First-principles data

monoclinic rubidium lithium thorium selenide (Rb2Li2ThSe4) (C2/m)
functional: r2SCAN+rVV10
volume: 28.1 Å³/atom

C4H4N2OS (P21/c)
functional: r2SCAN+rVV10
volume: 10.5 Å³/atom
experiment: volume 10.84 Å³/atom (100 K, diffraction)

orthorhombic zinc cobalt chloride (ZnCoCl4) (C222_1)
functional: r2SCAN+U+rVV10
volume: 24.4 Å³/atom

tetragonal Rh-In-Al compound Rh4In3Al (P4/mmm)
functional: r²SCAN
volume: 15.7 Å³/atom

orthorhombic calcium silver arsenide (CaAgAs) (Pnma)
functional: r²SCAN
volume: 21.5 Å³/atom
experiment: CaAgAs (P-62m): volume 21.32 Å³/atom (diffraction)

orthorhombic V-Cr compound V5Cr (Cmmm)
functional: r²SCAN
volume: 13.0 Å³/atom

monoclinic ZnTeO4 (C2/c)
functional: r²SCAN
volume: 13.3 Å³/atom

monoclinic C14H16MnN2O6 (P2_1/c)
functional: r2SCAN+rVV10
volume: 8.8 Å³/atom

cubic francium holmium silver bromide (Fr2HoAgBr6) (Fm-3m)
functional: r2SCAN+rVV10
volume: 34.8 Å³/atom

tetragonal Zr-Pt-Au compound Zr4PtAu (P4/mcc)
functional: r²SCAN
volume: 20.8 Å³/atom

tetragonal strontium cobalt nickel silicide (SrCoNiSi2) (I-4m2)
functional: r²SCAN
volume: 16.7 Å³/atom

orthorhombic Rb2CrI2Cl2 (Cmce)
functional: r2SCAN+U+rVV10
volume: 33.4 Å³/atom

monoclinic sodium cerium neptunium nitride (Na2CeNpN4) (P2/m)
functional: r²SCAN
volume: 15.0 Å³/atom

monoclinic Y-Ag-Ga compound Y8Ag2Ga (C2/m)
functional: r²SCAN
volume: 28.0 Å³/atom

Na3Ca2RhO6 (C2/m)
functional: r²SCAN
volume: 12.5 Å³/atom

monoclinic strontium zinc chloride (SrZn2Cl6) (C2/c)
functional: r2SCAN+rVV10
volume: 25.6 Å³/atom

tetragonal scandium tin telluride (ScSnTe) (P4/nmm)
functional: r2SCAN+rVV10
volume: 24.9 Å³/atom

rhombohedral Mg-Ti-Rh compound Mg3TiRh4 (R-3m)
functional: r²SCAN
volume: 14.6 Å³/atom

Rb4HgP2S8 (P-1)
functional: r2SCAN+rVV10
volume: 27.8 Å³/atom

Cu12Au3Zn (P4/mmm)
functional: r²SCAN
volume: 12.8 Å³/atom

monoclinic potassium cerium uranium sulfide (K2CeU2S6) (C2/m)
functional: r2SCAN+rVV10
volume: 29.4 Å³/atom

monoclinic aluminum tantalum telluride (AlTa2Te4) (P2_1/c)
functional: r2SCAN+rVV10
volume: 26.4 Å³/atom

SrY2GeN4 (Cmcm)
functional: r²SCAN
volume: 14.8 Å³/atom

tetragonal cesium potassium calcium bromide (Cs2KCa2Br7) (I4/mmm)
functional: r2SCAN+rVV10
volume: 37.9 Å³/atom

tetragonal Cs2Ba(O2)2 (I-42d)
functional: r²SCAN
volume: 22.9 Å³/atom

CsZrBS4 (P21/m)
functional: r²SCAN
volume: 23.3 Å³/atom

orthorhombic Ca-Ag-Ga compound CaAg3Ga2 (Cmmm)
functional: r²SCAN
volume: 19.5 Å³/atom

tetragonal calcium palladium gallium germanide (Ca2Pd3GaGe4) (P-4m2)
functional: r²SCAN
volume: 18.9 Å³/atom

monoclinic rubidium lithium silver bromide (RbLiAgBr3) (P2_1/m)
functional: r2SCAN+rVV10
volume: 28.6 Å³/atom

tetragonal Co-Ni-Cu compound Co2Ni3Cu (P4/mmm)
functional: r²SCAN
volume: 10.7 Å³/atom

monoclinic nickel palladium arsenide (NiPd5As4) (C2/m)
functional: r²SCAN
volume: 16.1 Å³/atom

monoclinic rubidium calcium protactinium telluride (Rb2CaPaTe4) (P2/m)
functional: r2SCAN+rVV10
volume: 38.3 Å³/atom